At the r²SCAN level, CaCu2 in Imma shows a G-modulus of 28 GPa and an elastic modulus of 73 GPa.
At the r²SCAN level, NaCl-type ZrP (spin-unpolarized) shows a formation energy from the elements of -1.51 eV/atom.
As measured, VOF3 (phase not stated) has a density of 2.459 g/cm³ (293 K, pycnometry). At the HSE06+D3 level, VOF3 in P4_2nm shows a calculated smallest direct gap of 5.62 eV and a ρ_calc of 3.05 g cm⁻³.
According to r²SCAN, Th6Ni5Bi5Sb3 in P1 has a ρ_calc of 11.23 g cm⁻³, a decomposition energy (negative if stable) of -2 meV per atom and a cohesion energy of 4.95 eV/atom.
According to r²SCAN, Rb2ZnSiTe4 in I-42m has a formation energy from the elements of -0.75 eV/atom.
At the r²SCAN level, Ba2CoNbO6 in Fm-3m shows a formation energy from the elements of -2.70 eV/atom.
According to r2SCAN+U+rVV10, MoCl3 in R-3c has a calculated electronic band gap of 2.43 eV.
According to r2SCAN+rVV10, Ag2SnTe2 in R-3m has a magnetization M of 0.00 Bohr magnetons per atom.
At the r2SCAN+U level, Fe2CrCl6 in Pnnm shows a magnetization M of 0.00 Bohr magnetons per atom.
At the r2SCAN+U level, FeAl3O6 in R3 shows a G-modulus of 139.3 GPa and an elastic modulus of 351 GPa.
According to r²SCAN, the NbMoB (010) surface in Cmcm has a surface energy γ of 3.46 J m⁻².
At the PBE level, GaCr3Se6 in P31m shows a formation energy from the elements of -0.46 eV/atom.
At the r²SCAN level, Ag7Fe2O2Cl9 in I4/mmm shows a magnetization M of 0.00 Bohr magnetons per atom.
At the HSE06 level, TlCuHfSe3 in Cmcm shows a calculated electronic band gap of 1.24 eV.
In the lab, Sr2YRuO6 (P21/c) shows an ordered moment of 1.85 μB (powder, for Ru, 4.2 K, neutron diffraction). At the r²SCAN level, Sr2YRuO6 in P1 shows a largest local moment of 1.55 μB, a volume magnetization μ0M of 0.00 T and an energy by which FM order is favored over the best competing order of -18 meV per magnetic atom.
At the PBEsol level, Na2LiSn in F-43m shows a ρ_calc of 2.99 g cm⁻³ and a DOS at EF of 0.54 per eV per atom.